Simulation summary

Formula	Symmetry	System	Theory	Remark	Result	experiment
orthorhombic Mn2MgSe3	Cmcm, orthorhombic	+3% biaxial strain in (001), no Poisson relaxation	DFT (PBE)	-	⟨dNN⟩ 2.749 Å; shortest Se nearest-neighbour distance 2.734 Å; longest Se–neighbour distance in the first coordination sphere 2.812 Å	-
cubic LaC6	Pm-3m, cubic	in the unit cell of LaB6	DFT (PBEsol)	doubtful	electronic DOS in a window of about ±0.2 eV centered on the Fermi energy 0.466 states/eV per atom	-
cubic AlTlMg2	F-43m, cubic	-	r2SCAN meta-GGA	-	mean atomic volume 22.3 Å³ per atom	-
VCo2PdSi2	P21/m	on the lattice of VCo2NiSi2	DFT (PBEsol)	-	⟨dNN⟩ 2.279 Å; average distance from the Pd site to its 5 nearest neighbors 2.448 Å	-
10H-silicon carbide	P3m1, trigonal	+3.6% biaxial strain in (0001), no Poisson relaxation	DFT (PBEsol)	without LO-TO splitting	highest-frequency Γ mode without LO–TO splitting 899 1/cm	unstrained SiC (3-layer polytype, F-43m): highest zone-centre phonon 795 cm⁻¹ (Raman)
tetragonal SnHfSr2O6	P4/mmm, tetragonal	P = 10 GPa	DFT (PBE)	-	electron band mass 0.33 m₀	-
trigonal PtTiSe2Te2	P-3m1, trigonal	P = 4 GPa	HSE06 hybrid DFT	-	calculated energy band gap 0.00 eV	-
CdZnO2	P3m1	-2% uniaxial strain along [0001]	DFT (PBEsol)	-	mean atomic volume 13.8 Å³ per atom	-
rhombohedral bismuth	R-3m, rhombohedral	-	PET-OMat-S (machine-learned potential)	-	mean atomic volume 36.7 Å³ per atom	volume 34.99 Å³/atom (4 K, diffraction)
CaZnZr2O6	P4/mmm	-	DFT (PBE)	-	calculated energy band gap 0.00 eV	-
ScInN2	R-3m	-	DFT (PBEsol)	-	static relative permittivity 42.7	-
tetragonal PdLi2I6	I4/mmm, tetragonal	-	DFT (PBE)	without LO-TO splitting	highest-frequency Γ mode without LO–TO splitting 198 1/cm	-
gamma-TaNO	-	biaxial ε∥ = +0.8%, (001) plane	DFT (PBEsol)	-	electron band mass 1.19 m₀	-
TiSi2O6	C2	+1% biaxial strain in the (100) plane	rigid-ion Morse (force field)	-	mean atomic volume 14.6 Å³ per atom	-
LaRhGe3	I4mm	+1.2% biaxial strain in the (110) plane	r2SCAN meta-GGA	-	ε⊥ (normal to the (110) plane) -0.955 %	-
fcc iridium	Fm-3m, cubic	-	WC	-	electronic DOS in a window of about ±0.2 eV centered on the Fermi energy 0.939 states/eV per atom; Fermi-surface average of vF 7.755 10⁵ m/s	-
orthorhombic chromium trioxide	Ama2, orthorhombic	uniaxially strained by +2% along [100]	r²SCAN+D3(BJ)	doubtful	electron band mass 5.01 m₀	-
HfZrV4N6	C2/m	-	DFT-LDA	-	calculated energy band gap 0.00 eV	-
orthorhombic ordered Ge0.7Sn0.3	Imm2, orthorhombic	-	SevenNet-l3i5 (machine-learned potential)	without LO-TO splitting	highest-frequency Γ mode without LO–TO splitting 224 1/cm	-
Mn6ZnGeC2	P4/mmm	+2.25% shear strain between [100] and [001]	PW91	-	total magnetic moment per atom 0.91 Bohr magnetons per atom	-
Zr2TaC3	P-3m1	-	DFT-LDA	-	mean atomic volume 11.8 Å³ per atom	-
ZnSiO3	Ibam	-1% uniaxial strain along [010]	DFT (PBEsol)	-	mean atomic volume 14.0 Å³ per atom	unstrained ZnSiO3 (C2/c): volume 11.05 Å³/atom (diffraction)
rock-salt lithium chloride	-	biaxial ε∥ = +2%, (111) plane	SevenNet-0 (machine-learned potential)	-	strain energy Es 3.326 meV atom⁻¹; avg. in-plane stress (+ = tension) 1.508 GPa	-
Ge2STe	Pm	-	HSE06 hybrid DFT	doubtful: the step to a band edge, which was taken from another method's bands, may not hold here	calculated direct band gap 0.386 eV	-
orthorhombic VWO4	Cmmm, orthorhombic	-	DFT (PBEsol)	-	total magnetic moment per atom 0.35 Bohr magnetons per atom	-
α-silicon nitride	-	-	PBE0@PBE	-	calculated energy band gap 6.87 eV	optical gap 5.6 eV (powder, diffuse reflectance edge)
anatase hafnia	-	-	DFT (PBEsol)	-	energy per atom referenced to the Pca21 structure 19.65 meV atom⁻¹	-
tetragonal Cu3Co3Fe2	P4mm, tetragonal	-	SevenNet-0 (machine-learned potential)	-	elastic stiffness constant C44 82.23 GPa	-
rhombohedral Ni3Pd2	R-3m, rhombohedral	-	SCAN	-	total magnetic moment per atom 0.65 Bohr magnetons per atom	-
trigonal Cd4S2SeTe	P3m1, trigonal	sheared by +2.4% between the [0001] and [1-100] axes	r²SCAN+rVV10	-	calculated direct band gap 0.314 eV	-
tetragonal BST50	P4/mmm, tetragonal	-	DFT-LDA	-	mean atomic volume 11.9 Å³ per atom	-
orthorhombic Ni6PtFe	Pmm2, orthorhombic	biaxial ε∥ = -1%, (001) plane	DFT (PBE)	-	calculated energy band gap 0.00 eV	-